How well do first-principles methods describe CoSn2 (I4/mcm)?

Lattice constant a
- calculated, PBE: 6.377 Å
- calculated, r2SCAN: 6.311 Å
- calculated, PBEsol: 6.278 Å
- lab: 6.361 Å (C16 (CuAl2 type), X-ray diffraction)
- lab: 6.35 Å (C16)

Lattice constant c
- calculated, PBEsol: 5.399 Å
- calculated, PBE: 5.485 Å
- calculated, r2SCAN: 5.429 Å
- lab: 5.45 Å (tetragonal)
- lab: 5.452 Å (C16 (CuAl2 type), X-ray diffraction)

Volume
- calculated, SevenNet-l3i5 (machine-learned potential): 18.58 Å³/atom
- calculated, TM: 17.61 Å³/atom
- calculated, PET-OMat-S (machine-learned potential): 18.59 Å³/atom
- calculated, HSE06: 17.7 Å³/atom
- calculated, SevenNet-0 (machine-learned potential): 18.58 Å³/atom
- calculated, LDA: 17.32 Å³/atom
- calculated, SCAN+rVV10: 17.74 Å³/atom
- calculated, PBEsol: 17.74 Å³/atom
- calculated, MACE-MPA-0 (machine-learned potential): 18.57 Å³/atom
- calculated, r2SCAN: 18.05 Å³/atom
- calculated, vdW-DF3-opt2: 18.17 Å³/atom
- calculated, CHGNet 0.3.0 (machine-learned potential): 18.85 Å³/atom
- calculated, optB88-vdW: 18.64 Å³/atom
- calculated, PBE: 18.59 Å³/atom
- lab: 18.42 Å³/atom (diffraction)